DFT results

B2 TiAl [Pm-3m]; SevenNet-l3i5 (machine-learned potential); formation energy from the elements -0.33 eV atom⁻¹; vs expt.: TiAl (P4/mmm): formation enthalpy = -17.4 kcal/mol, or -0.377 eV/atom (298 K)
YScGa2N4 [P2/m]; DFT-LDA; volume per atom 10.8 Å³ per atom
B20 MnSi [P213], -2.4% biaxial strain in the (001) plane; MACE-MPA-0 (machine-learned potential); volume per atom 11.3 Å³ per atom; vs expt.: unstrained MnSi (P213): volume = 11.82 Å³/atom (diffraction)
SiSeH2 [P4/mmm], on the lattice of SiTeH2; WC; density of states within about 0.2 eV of the Fermi energy 0.444 states/eV per atom